{"compound": "AgLaSeTe", "space_group": "#14", "method": "r²SCAN", "lattice parameter a [angstrom]": 6.860, "b [angstrom]": 8.029, "c [angstrom]": 7.912}
{"compound": "NbNi3", "space_group": "#166", "method": "r²SCAN", "lattice parameter a [angstrom]": 5.094, "c [angstrom]": 19.33, "ρ [g/cc]": 9.251, "average nearest-neighbor distance [angstrom]": 2.511, "minimum interatomic distance [angstrom]": 2.473}
{"compound": "MgIn2SnAs4", "space_group": "I-42m", "method": "r²SCAN", "lattice parameter a [angstrom]": 6.099, "c [angstrom]": 12.07}
{"compound": "GaMo4Se8", "space_group": "#216", "method": "r²SCAN", "lattice parameter a [angstrom]": 10.24, "experimental value": "a = 10.16 Å (diffraction)"}
{"compound": "PRbZn", "space_group": "#187", "system": "Ge_P, 1 in 12", "method": "r²SCAN", "lattice parameter a [angstrom]": 4.083, "c [angstrom]": 5.485, "average nearest-neighbor distance at the 3-coordinate dopant site [angstrom]": 2.408, "volumetric strain based on volume per atom [%]": 1.094}
{"compound": "Fe3Mn3Ni2Pt2", "space_group": "#99", "system": "Al_Fe (next to 8 Fe and 4 Mn), 16.7% Al", "method": "PBEsol", "lattice parameter a [angstrom]": 2.685, "c [angstrom]": 17.19, "average nearest-neighbor distance at the 12-coordinate dopant site [angstrom]": 2.572, "volumetric strain based on volume per atom [%]": 1.268}
{"compound": "CdKCO₃F", "space_group": "P6̄c2", "system": "potassium-site rubidium, 1 in 6", "method": "r²SCAN", "lattice parameter a [angstrom]": 5.139, "c [angstrom]": 8.933, "average nearest-neighbor distance at the 9-coordinate dopant site [angstrom]": 2.930, "volumetric strain based on volume per atom [%]": 0.924}
{"compound": "C3Nb3TaV2", "space_group": "#156", "method": "r²SCAN", "lattice parameter a [angstrom]": 3.058, "c [angstrom]": 14.46}